Calculated properties

formula, space group, case, method, result, measured
Ga3PAsSb, #156, -, WC, calculated Eg 0.0 eV, -
AlGaCoPd, #99, at 6 GPa, GGA-PBEsol, density of states within about 0.2 eV of the Fermi energy 0.456 states/eV per atom; mean Fermi speed 5.195 10⁵ m/s; spin polarization around the Fermi energy 13.98 %; largest atomic spin magnetic moment 0.450 μB, -
MoFe2B4, Immm, -, GGA-PBE, density of states within about 0.2 eV of the Fermi energy 0.533 states/eV per atom; spin polarization around the Fermi energy -63.35 %; largest atomic spin magnetic moment 0.767 μB, -
SnCuAg2, #6, -, GGA-PBE, density of states within about 0.2 eV of the Fermi energy 0.276 states/eV per atom, -
CuO, #131, ε_biax = +3% in the (001) plane, DFT-LDA, calculated Eg 0.0 eV, -
CaCl2, -, two-dimensional (2D) nanosheet, GGA-PBEsol, ionization energy 8.2 eV, -
Ge2Sn, #156, ε_biax = -0.75% in the (0001) plane, GGA-PBE, a 4.233 Å; lattice parameter c 21.34 Å; ρ_calc 5.295 g/cm^3; avg. NN distance rNN 2.591 Å; min. Ge–1NN distance 2.524 Å; largest Ge–ligand distance in the first coordination shell 2.702 Å, -
cubic SnBaO3, #221, uniaxial strain ∥ [001]: -0.5%, r²SCAN, calculated smallest valence-to-conduction band gap at the same k-point 2.062 eV, "unstrained SnBaO3 (cubic perovskite, Pm-3m): smallest direct gap = 3.57 eV (single crystal, 300 K, STEM-EELS)"
LuYLa2O6, #156, uniaxial strain ∥ [0001]: -0.5%, AM05, hole conductivity effective mass (directional harmonic mean) 1.103 m₀, -
Pd3NiSb12, R-3, -, GGA-PBE, a 13.39 Å; lattice parameter c 8.242 Å, -
TaC, #194, initialized in the wurtzite phase, DFT-LDA, ρ_calc 12.69 g/cm^3; avg. NN distance rNN 2.111 Å; a 3.656 Å; lattice parameter c 4.362 Å; closest interatomic contact involving tantalum 2.111 Å, "TaC (NaCl type, Fm-3m): density = 14.5 g/cm³ (X-ray density)"
Sn2Mn3V3, #187, -, PET-OMat-S (machine-learned potential), V/N 15 Å3/atom, -